First-principles data

We ran GGA-PBEsol on Sr3Tl (space group No. 123) and found that its V/N is 42.4 A^3/atom. When Mo3CAs (space group No. 63) (+1% biaxial strain parallel to (001)) is calculated with MACE-MPA-0 (machine-learned potential), the V/N is 13.3 A^3/atom. When SnGeO4 (space group No. 65) (-1.2% biaxial strain parallel to (100)) is calculated with mBEEF, the V/N is 10.5 A^3/atom. When Ge7S5Se2 (space group No. 12) is calculated with MACE-MPA-0 (machine-learned potential), the V/N is 21.0 A^3/atom. In the lab, unstrained Cu2HgGeS4 (I-42m) shows a volume of 19.84 Å³/atom (diffraction). When stannite Cu2HgGeS4 (space group No. 121) (-1% biaxial strain parallel to (110)) is calculated with HSE06, the V/N is 19.9 A^3/atom. When UIn (space group No. 123) is calculated with r²SCAN, the V/N is 22.6 A^3/atom. We ran r2SCAN+D3(BJ)-ATM on Mg2CdY3Cu3 (space group No. 38) and found that its V/N is 20.7 A^3/atom. When Sn8Bi2AsP3 (space group Pm) is calculated with LDA, the V/N is 24.8 A^3/atom. When Pt2Ni3Ge4 (space group No. 156) is calculated with MACE-MPA-0 (machine-learned potential), the V/N is 15.2 A^3/atom. When Ti4Nb5 (space group No. 164) is calculated with GGA-PBEsol, the V/N is 16.9 A^3/atom. When Ti2Nb2RuAl7 (space group No. 44) is calculated with PET-OMat-S (machine-learned potential), the V/N is 15.8 A^3/atom. We ran GGA-PBEsol on EuNiSnGe2 (space group I4mm) and found that its V/N is 19.7 A^3/atom. In experiments on CsNbO3 (P21/c), the volume is 18.67 Å³/atom (diffraction). When CsNbO3 (space group R3m) is calculated with mBEEF, the V/N is 16.5 A^3/atom. When Ta4ReS10 (space group No. 8) is calculated with rVV10, the V/N is 19.5 A^3/atom. When CdZnO2 (space group No. 156) (uniaxial [1-100] strain of -1%) is calculated with MACE-MPA-0 (machine-learned potential), the V/N is 14.6 A^3/atom. Measurements on unstrained Sr3Ti2O7 (I4/mmm) find a volume of 12.92 Å³/atom (diffraction). We ran GGA-PBEsol on Ruddlesden–Popper Sr3Ti2O7 (space group No. 139) (-3% biaxial strain parallel to (110)) and found that its V/N is 12.3 A^3/atom. When CTe2 (space group No. 62) is calculated with PBEsol+D3(BJ), the V/N is 26.1 A^3/atom. When Cs2CuAuCl2Br4 (space group No. 139) is calculated with HSE06, the V/N is 33.6 A^3/atom. When Nb3FeCu (space group No. 69) (-0.75% biaxial strain parallel to (001)) is calculated with r²SCAN, the V/N is 15.8 A^3/atom. We ran MS-PBEl on LiMn3C (space group No. 221) (remark: doubtful) and found that its V/N is 11.8 A^3/atom. When UNi2B2C (space group No. 139) (uniaxial [110] strain of +0.75%) is calculated with CHGNet 0.3.0 (machine-learned potential), the V/N is 10.7 A^3/atom. We ran rev-vdW-DF2 on MnNiSeS (space group No. 25) and found that its V/N is 17.2 A^3/atom. When Ca3W2N6 (space group I4/mmm) (+2% biaxial strain in the (001) plane) is calculated with PET-OMat-S (machine-learned potential), the V/N is 14.1 A^3/atom. We ran r²SCAN on Ti2Cu3Ag3 (space group No. 25) (-1.2% biaxial strain parallel to (001)) and found that its V/N is 14.7 A^3/atom. When RuAgCu2 (space group No. 10) (+2.4% biaxial strain parallel to (001)) is calculated with PET-OMat-S (machine-learned potential), the V/N is 14.4 A^3/atom. When Rb2GeBr2I2 (space group No. 139) (+1% biaxial strain parallel to (001)) is calculated with r²SCAN, the V/N is 40.2 A^3/atom. When Mn6Zn7 (space group No. 166) is calculated with HSE06 (remark: not the ground state), the V/N is 15.9 A^3/atom. When AsP3 (space group R3m) is calculated with rev-vdW-DF2, the V/N is 19.8 A^3/atom. When CaAuAg3 (space group No. 107) is calculated with MACE-MPA-0 (machine-learned potential), the V/N is 22.4 A^3/atom. When Hf3ZrIn2C2 (space group No. 164) (P-3m1-ordered, unlike-pair fraction 17%) is calculated with PET-OMat-S (machine-learned potential), the V/N is 18.0 A^3/atom. When KVS2O8 (space group No. 12) is calculated with PET-OMat-S (machine-learned potential), the V/N is 14.7 A^3/atom. When Cs4PtO4 (space group No. 12) (+1.5% biaxial strain parallel to (001)) is calculated with SevenNet-0 (machine-learned potential), the V/N is 26.7 A^3/atom.